Task: estimate the HSE06@PBE result for a (0 0 1) slab of Ba2SnO4 (dibarium stannate) (I4/mmm, no. 139) (20.2 Å thick).
Answer: computed band gap 3.79 eV

Task: estimate the LDA result for Hf1 Se4 Zr1 (P2_1/m, no. 11).
Answer: computed band gap 0.00 eV

Q: What does rev-vdW-DF2 give for a sheet of Ge2SbAlSe5 (P3m1) (1 layer)?
A: The computed band gap is 0.74 eV.

Q: What does revPBE give for Ge2 S1 Te1 (Cm, no. 8)?
A: The computed band gap is 0.72 eV.

Task: estimate the HSE06@PBE result for a sheet of Bi2Te2S (R-3m) (3 layers).
Answer: computed band gap 0.69 eV
When bulk Bi2Te2S (R-3m) is measured, the band gap is 0.22 eV (polycrystal, from the Seebeck coefficient against temperature).

Task: estimate the PBE result for tetragonal silver gallium disulfide.
Answer: computed band gap 0.92 eV
Experimentally, it has a band gap of 2.62 eV (298 K).

Task: estimate the LDA result for La2O2Te (lanthanum oxytelluride) (I4/mmm, no. 139).
Answer: computed band gap 1.97 eV

Q: What does SCAN give for the (1 0 0) In1 Lu2 Pd2 surface (P4/mbm, no. 127) (11.3 Å thick)?
A: The computed band gap is 0.00 eV.

Task: estimate the LDA result for a film, in (11-20) orientation, of Bi1 In2 Sb1 (around 7 Å thick, {110} surface in the parent cubic setting, substitutional As on the outermost Bi sites).
Answer: computed band gap 0.33 eV

Q: What does PBE give for the (0001) surface of hcp Sc (P63/mmc) (15.3 Å film)?
A: The computed band gap is 0.00 eV.
As measured, bulk Sc (P63/mmc) has a band gap of 0 eV (a metal, no gap).

Q: What does GW (G₀W₀@PBEsol) give for MgO (magnesium monoxide) (F-43m, no. 216)?
A: The computed band gap is 5.59 eV.
When MgO (Fm-3m) is measured, the band gap is 7.7 eV (direct, optical).

Task: estimate the r2SCAN result for B3 In1 Sc9 Sn2 (P-3m1, no. 164).
Answer: computed band gap 0.00 eV